1. MnCo3 in Pm-3m, using the TiCo3 cell parameters: SCAN net moment 2.24 μB/atom; vs lab value: unstrained Co0.75Mn0.25 (alloy, Fm-3m): saturation moment per atom = 0.5 μB (magnetisation)
2. indium monosulfide in P63/mmc: PBE+D3(BJ) mean electron mass 0.14 m_e; vs lab value: InS (orthorhombic, Pnnm): electron mass = 0.4 m_e
3. ScPb2SbO6 in P4/mmm: optB88-vdW theoretical band gap 2.36 eV
4. In4SbP3 in P-43m: GFN1-xTB (tight binding) Vickers hardness (empirical estimate) 2.359 GPa, longitudinal speed of sound in a polycrystal 4.096 km/s, transverse speed of sound in a polycrystal 1.775 km/s, elastic Debye temperature 196.1 K
5. Mn3Fe8Co in R32, -2.25% uniaxial strain along [1-100]: PET-OMat-S (machine-learned potential) energy relative to the unstrained cell 6.078 meV/atom, uniaxial stress, positive in tension -8.820 GPa
6. h-ScN in P63/mmc, started as wurtzite: PET-OMat-S+D3(BJ) (machine-learned potential) volume 13.3 Å³/atom; vs lab value: ScN (Fm-3m): volume = 10.94 Å³/atom (diffraction)
7. InGaSSe in P-6m2, -3% uniaxial strain along [1-100], other dimensions held: HSE06@PBE theoretical band gap 1.54 eV
8. SrHgPBr in Pmm2, -2% uniaxial strain along [001]: PBE lattice constant a 4.556 Å, lattice constant b 6.099 Å, lattice constant c 4.514 Å, density 5.284 g/cm³, mean distance to the nearest neighbour 2.797 Å, shortest distance from Sr to its first shell of neighbours 3.086 Å
9. Ba3Fe2O5Se in P4/mmm: PBE net moment 0.76 μB/atom
10. bismuth trifluoride in Fm-3m, initially in the Fm-3m phase: PBE+D3(BJ) volume 11.7 Å³/atom; vs lab value: volume = 12.09 Å³/atom (295 K, diffraction)
11. InGaS2 in P-6m2: PBE+D3(BJ) density 4.348 g/cm³, mean distance to the nearest neighbour 2.441 Å, lattice constant a 3.729 Å, lattice constant c 15.78 Å, mean distance from the S site to its 3 nearest neighbours 2.441 Å
12. InGa2N3 in P3m1: PBEsol elastic constant C33 345.9 GPa, elastic constant C44 65.87 GPa, Poisson's ratio (Hill average) 0.291, Vickers hardness (empirical estimate) 11.97 GPa, longitudinal speed of sound in a polycrystal 6.458 km/s, transverse speed of sound in a polycrystal 3.505 km/s
13. Cd4SnSiO8 in C2/m: PBEsol (remark: doubtful) hole mass (harmonic mean over directions) 1.643 m_e
14. Ga4Te2SeS in P3m1: PET-MAD-S 1.6+D3(BJ) (machine-learned potential) lowest optical phonon at the zone centre (negative if imaginary) 20.72 cm⁻¹
15. SnSi9 in I-4: PBE theoretical smallest direct gap 1.214 eV
16. AgLiTa2O6 in Cmmm, at 6 GPa: PBE mean electron mass 0.41 m_e
17. naquite (iron monosilicide): MACE-MPA-0 (machine-learned potential) volume 10.7 Å³/atom
18. TiVSi2 in Immm: PET-MAD-S 1.6 (machine-learned potential) energy of formation -0.41 eV/atom
19. HfNF in F-43m: vdW-DF-C09 energy of formation -2.72 eV/atom
20. D03 triiron aluminide, at 5 GPa: PET-OMat-S (machine-learned potential) volume 11.2 Å³/atom
21. cupric oxide, sheet, using the SnO cell parameters: PBE work function 5.01 eV
22. WPt in Pmma: PBE bulk modulus 300 GPa
23. TaNi3 in Pmmn: PBE density of states within about 0.2 eV of the Fermi level 0.609 states/eV per atom
24. NaGe2N3 in Cmc21, -1.5% strain applied along the [010] axis: MACE-MPA-0 (machine-learned potential) energy relative to the unstrained cell 1.550 meV/atom, uniaxial stress, positive in tension -2.668 GPa
25. WMo2 in C2/m: PBEsol density of states within about 0.2 eV of the Fermi level 0.543 states/eV per atom
26. MoSbBr in P-6m2, at 2 GPa: PBE+D3(BJ) lattice constant a 3.215 Å, lattice constant c 13.95 Å, density 7.915 g/cm³, mean distance to the nearest neighbour 2.706 Å, shortest distance from Mo to its first shell of neighbours 2.641 Å, longest distance from Mo to its first shell of neighbours 2.771 Å
27. FeCo4O5 in P-1: PBE+U volume 10.0 Å³/atom
28. barium iron niobate in P4/mmm: PBEsol energy of formation -2.60 eV/atom
29. tantalum nickel sulfide in Cmcm: LDA volume 18.0 Å³/atom
30. TaHf4C2N3 in R-3m, biaxially strained by +0.8% in the (0001) plane: PBEsol strain normal to the (0001) plane -0.634 %
31. MgInAlO4 in R3m, +1.6% biaxial strain in the (0001) plane: PBEsol strain normal to the (0001) plane -1.350 %
32. β-tin telluride: PBEsol energy of formation -0.29 eV/atom; vs lab value: formation enthalpy = -60.7 kJ/mol (298 K)